Calculated properties

PBE run on anatase TiO₂ (I4₁/amd) finished: calculated band gap = 2.14 eV; vs expt.: band gap = 3.14 eV (anatase, powder, single-beam photoacoustic spectroscopy)
HSE06@PBE run on In₄AlGaSe₃S₃ (Cm), -2% biaxial strain in the (001) plane finished: calculated band gap = 2.16 eV
HSE06@PBE run on PbZrO3 (Amm2), +1.5% biaxial strain in the (100) plane finished: calculated band gap = 3.65 eV
r²SCAN+rVV10 run on BeSnCTe (R3m) finished: calculated band gap = 0.00 eV
PBE run on MoRe₆Co (P6̄m2), +3% biaxial strain in the (11-20) plane finished: calculated band gap = 0.00 eV
PBEsol run on Sn4SeTe3 (P4/mmm) finished: calculated band gap = 0.00 eV
r2SCAN run on ScGaO₃ (P6₃/mmc), -1.2% biaxial strain in the (11-20) plane finished: calculated band gap = 3.64 eV
HSE06@PBE run on beta-Mg₃As₂, +2% biaxial strain in the (10-10) plane, other dimensions held (remark: doubtful: the k-points may have missed a band edge, or a crossing of bands) finished: calculated band gap = 1.47 eV; vs expt.: unstrained Mg3As2 (cubic, Ia-3): band gap = 2.6 eV
WC run on MnCoP (P6̄2m), +2.4% biaxial strain in the (0001) plane finished: calculated band gap = 0.00 eV
GW (G0W0@PBE) run on Si3GeO8 (C2), +3.38% shear strain between [010] and [001] finished: calculated band gap = 8.05 eV
PBE run on ordered MgSn₀.₇₅Si₀.₂₅P₂ (P3m1) finished: calculated band gap = 0.00 eV
PBE run on Ag₂MnGeTe₄ (I4̄2m) (remark: not the ground state) finished: calculated band gap = 0.00 eV
HSE06 run on RuFe₃Si₄ (R3), +0.5% biaxial strain in the (0001) plane (remark: doubtful: the k-points may have missed a band edge, or a crossing of bands) finished: calculated band gap = 1.26 eV
optB88-vdW run on SiC₅ (P3m1) finished: calculated band gap = 1.56 eV
PBEsol run on TaWRh3Co3 (P-4m2) finished: calculated band gap = 0.00 eV
PBEsol run on IrMn (P4/mmm), -1.2% biaxial strain in the (001) plane finished: calculated band gap = 0.00 eV